At the PBE level, lanthanum tetraboride (P4/mbm, No. 127) shows a V/N of 11 Å³/atom. Experimentally, it has a volume of 11.21 Å³/atom (diffraction). According to PET-OMATPES (a learned potential that was trained on r2SCAN), at its own relaxed structure and not DFT's, stibnite antimony sulfide has a V/N of 26 Å³/atom. In the lab, Sb2S3 (Pnma) shows a volume of 24.25 Å³/atom (173 K, diffraction). According to HSE06+D3, CsCl-type TiOs has a V/N of 14 Å³/atom. As measured, it has a volume of 14.61 Å³/atom (diffraction). At the PET-OMat (a learned potential that was trained on PBE), at its own relaxed structure and not DFT's level, Heusler Rh2CuSn (Fm-3m, No. 225) shows a V/N of 15 Å³/atom. In experiments on it, the volume is 14.51 Å³/atom (diffraction). According to rev-vdW-DF2, α-alane (AlH3) has a V/N of 8 Å³/atom. In experiments on AlH3 (Pnnm), the volume is 9.52 Å³/atom (293 K, diffraction). At the PBEsol level, green phase BaDy2CuO5 shows a V/N of 13 Å³/atom. When it is measured, the volume is 13.81 Å³/atom (diffraction). At the PBE+D3 level, RbH2PO4 (I-42d) shows a V/N of 13 Å³/atom. Experimentally, RbH2PO4 (Fdd2) has a volume of 13.04 Å³/atom (diffraction). According to PBEsol, Cs5P5Se12 (P-4, No. 81) has a V/N of 33 Å³/atom. In experiments on it, the volume is 33.46 Å³/atom (292 K, diffraction). According to PBE0, thallium metal (P6_3/mmc, No. 194) has a V/N of 30 Å³/atom. When Tl (P63/mmc) is measured, the volume is 28.57 Å³/atom (297 K, diffraction). According to RPBE, half-Heusler lithium zinc nitride has a V/N of 10 Å³/atom. In the lab, LiZnN (F-43m) shows a volume of 9.67 Å³/atom (diffraction). At the AM05 level, orthorhombic ruthenium sesquisilicide shows a V/N of 14 Å³/atom. Measurements on it find a volume of 13.45 Å³/atom (diffraction). According to PBE0, Ba3Tb2P4S16 (Pbcn, No. 60) has a V/N of 26 Å³/atom. As measured, it has a volume of 24.74 Å³/atom (293 K, diffraction).